Compound; Space group; Case; Theory; Remark; Highest optical phonon frequency at Γ [cm^-1]; experimental value
PbGe8Si3; P3m1; at 4 GPa; DFT (PBEsol); without LO-TO splitting; 401; -
1T-SiTe2; P-3m1; +1% uniaxial strain along [11-20]; rVV10; without LO-TO splitting; 268; -
KMg₄Sb₃; #166; +3% (0001) biaxial strain; DFT (r2SCAN); without LO-TO splitting; 306; -
ordered Sr₀.₈Ba₀.₂Te; #139; -; DFT (PBEsol); without LO-TO splitting; 140; -
CaF2-type NiSi₂; -; -1% (001) biaxial strain; GFN1-xTB (tight binding); without LO-TO splitting; 198; -
infinite-layer CaCuO₂; -; +0.75% axial strain in the [110] direction; DFT-LDA; without LO-TO splitting; 624; CaCuO2 (infinite-layer, P4/mmm): highest zone-centre phonon 573 cm⁻¹ (film, 300 K, infrared reflectivity)
HfSi₂; #180; -; DFT (r2SCAN); without LO-TO splitting; 350; -
NiAu₂Zn; #123; -; MACE-MPA-0 (machine-learned potential); without LO-TO splitting; 174; -
Hf₄SnPbAs₆; #121; +1.6% (100) biaxial strain; DFT (r2SCAN); without LO-TO splitting; 235; -
Pb₃Mg₂S₅; #166; -; DFT (PBEsol); without LO-TO splitting; 315; -
AlB2-type ZrB₂; -; -; DFT (PBEsol); without LO-TO splitting; 788; -
Sc₃Pt₂Au; #123; -; DFT (PBEsol); without LO-TO splitting; 254; -
Zr₂MoPt; #225; -; SevenNet-l3i5 (machine-learned potential); without LO-TO splitting; 185; -
ordered AlP₀.₂₅As₀.₇₅; #115; -; PBEsol+D3(BJ); without LO-TO splitting; 438; -
Fe₆ZnSi; #123; same cell size and shape as Fe₆SnSi; DFT (PBEsol); without LO-TO splitting; 313; -
BaAlGaSe4; Ama2; +1.5% uniaxial strain along [001]; DFT (r2SCAN); without LO-TO splitting; 388; -